According to BLYP, kyawthuite (bismuth antimonate) has a volume per atom of 14.6 A^3/atom. In the lab, it shows a volume of 12.86 Å³/atom (293 K, diffraction).
According to MACE-MPA-0 (a learned potential that was trained on PBE), at its own relaxed structure and not DFT's, L12 LaPd3 (Pm-3m) has a volume per atom of 19.2 A^3/atom. In experiments on LaPd3 (Pm-3m), the volume is 18.89 Å³/atom (diffraction).